Crystal, Space group, System, Functional, Volume [Å³ per atom], measured
Zr4C3Te2, P63/mmc, -, r²SCAN, 19, -
Ni₁₂Ge₄SiTe₇, R3m, -, r²SCAN, 19, -
CsAcSiO4, Pnma, -, r²SCAN, 16, -
NaTi2O4, Fd-3m, -, r²SCAN, 11, NaTi2O4 (Pnma): volume 10.51 Å³/atom (diffraction)
EuSn(BO₃)₂, R3̄, -, r²SCAN, 12, -
Ti₃GeO₈, P4̄m2, -, r²SCAN, 11, -
Ag₆GaGe₉As₁₂, I4̄, -, r²SCAN, 22, -
ordered PtSn₀.₅Si₀.₅, P2₁/m, -, PBEsol, 17, -
CoPt₂, P6₃/mmc, -, r²SCAN, 14, -
W₂₅Re₃GeAs, P4mm, -, r²SCAN, 16, -
Cs8W3TeO16, Pm, -, r²SCAN, 24, -
CsRbIn2Te4, P4/nbm, -, r²SCAN+rVV10, 37, -
Ni7Cu4Al, Pmmm, -, r²SCAN, 11, -
MoGaAl, I41md, -, HSE06, 15, -
V₅B₁₂, C2/m, -, r²SCAN, 8, -
Pb₁₂O₁₇, P1, -, r²SCAN, 18, -
YV₁₇B₃₆, P6/mmm, no spin, r²SCAN, 8, -
Co₃GaSn₂, P6/mmm, -, r²SCAN, 16, -
La₂N₃H₃, P1̄, -, r²SCAN, 14, -
AuIn2, Fm-3m, -, r²SCAN, 24, volume 22.91 Å³/atom (diffraction)
TlNb₃O₆, R3̄, -, r²SCAN+rVV10, 16, -
Nb₅WOs₂, R3̄m, -, r²SCAN, 17, -
B2 ZrCo, Pm-3m, no spin, r²SCAN+rVV10, 16, ZrCo (Pm-3m): volume 16.09 Å³/atom (diffraction)
K2TaNbO6, Pm, -, r²SCAN, 13, -